First-principles data

Within PBEsol+SOC, MgAuAg in I4mm, no. 107 is found to have a DOS near EF (about ±0.2 eV) of 0.300 states/eV per atom.

MnPtO4 in C2/m, no. 12 was studied in BEEF-vdW, where its isotropic shear modulus μ (Hill approximation) equals 34.49 GPa, its E_Hill equals 85.85 GPa, its largest on-site spin moment equals 2.922 μB and its Hill-averaged Poisson ratio equals 0.244.

Experimentally, unstrained WS2 (R3m) has a volume of 17.74 Å³/atom (diffraction). 3R-WS2 in R3m, no. 160 (+0.5% uniaxial strain parallel to [1-100]) was studied in HSE06+D3, where its V/N equals 18 A^3/atom.

In the lab, YN (Fm-3m) shows a volume of 14.65 Å³/atom (diffraction). B1 YN was studied in HSE, where its V/N equals 15 A^3/atom.

Within PET-OMat-S (machine-learned potential), Rh6Zn3Al2Ga in Cmmm, no. 65 is found to have an enthalpy of formation of -0.7 eV per atom.

Within MACE-MPA-0 (machine-learned potential), BaSrZn2Sn2 in P-3m1, no. 164 (-2.4% (0001) biaxial strain, out-of-plane dimension fixed) is found to have a strain energy of 13.35 meV/atom and an average in-plane normal stress (+ tensile, − compressive) of -3.229 GPa.

In6PAs5 in R3, no. 146 was studied in HSE, where its V/N equals 28 A^3/atom.

Within GGA-PBEsol, BaAg2GeS4 in I222, no. 23 is found to have an elastic Debye temperature θD of 221.5 K.